DFT results

formula	case	experimental value	method	theoretical minimum direct band gap [eV]
fluorite CdF2(1 1 1) surface	thickness t = 9.5 Å	bulk CdF2 (Fm-3m): smallest direct gap 8.4 eV	HSE06@PBE	5.375